Computed values

Calculations on the (11-20) surface of Ca2MgIn6 (space group P-3m1) (9.6 Å film) with rev-vdW-DF2 yield a density of states within about 0.2 eV of the Fermi level of 0.579 states/eV per atom.

Calculations on the (11-20) surface of LiLuSTe (space group P3m1) (6.1 Å film) with LDA yield an ionization potential of 5.21 eV.

Calculations on substitutional magnesium on the silicon site in Si2CN4 (space group Pc) (1/8 substitution) with rVV10+SOC yield a theoretical widest gap near the Fermi level of 4.126 eV and a theoretical gap between filled and empty levels of 0.034 eV.

With r²SCAN, we obtain for the Cs2In2As2O(010) surface (space group C2/m) (8.7-Å-thick slab) an electron affinity of 2.77 eV.

With AM05, we obtain for W2MoCo3 (space group Pmm2) a density of states within about 0.2 eV of the Fermi level of 1.159 states/eV per atom.

Calculations on Mg3CuS2Te2 (space group C2) with SevenNet-0 (machine-learned potential) yield a bulk modulus of 46 GPa.

With HISS+SOC, we obtain for the trirutile-type MgBi2O6(001) surface (9.8-Å-thick slab) an ionization potential of 8.74 eV.

Calculations on the (10-10) surface of La2Cu3Si (space group P63/mmc) (9.5 Å film) with PET-MAD-S 1.6 (machine-learned potential) yield a surface energy of 1.03 J/m².

With r²SCAN, we obtain for Mo2Ge3 (space group C2/m) a density of states within about 0.2 eV of the Fermi level of 0.483 states/eV per atom.

Calculations on the (11-20) surface of PtAgCu5Al (space group R3m) (10.4 Å film) with HSE yield a density of states within about 0.2 eV of the Fermi level of 0.258 states/eV per atom.

In experiments on CuCrO2 (R-3m), the ordered moment is 2.8 μB (single crystal, for Cr, 5 K, neutron diffraction). With WC, we obtain for cuprous chromite (CuCrO2) (space group Cmcm) a largest spin moment on one atom of 2.664 μB.

With HISS, we obtain for the Sc4Te4Se(110) surface (space group C2/m) (11.3-Å-thick slab) a theoretical band gap of 0.00 eV.

With HSE, we obtain for Mg2GaAl2InO8 (space group Cm) a mean distance from Al to its 6 nearest neighbours of 1.952 Å and a mean distance from In to its 6 nearest neighbours of 2.118 Å.

With HSE, we obtain for the (110) surface of wolframite-type FeMoO4 (space group P2/c) (3.6 Å film) (remark: doubtful) a theoretical band gap of 1.61 eV.

With r²SCAN, we obtain for WCo2Pt (space group I-4m2) a volume of 13.0 Å³ per atom.

Calculations on the stannite-type Cu2HgGeS4(100) surface (5.5-Å-thick slab) with HSE (remark: doubtful: it includes the strain energy of another functional's geometry) yield a surface energy of 0.58 J/m².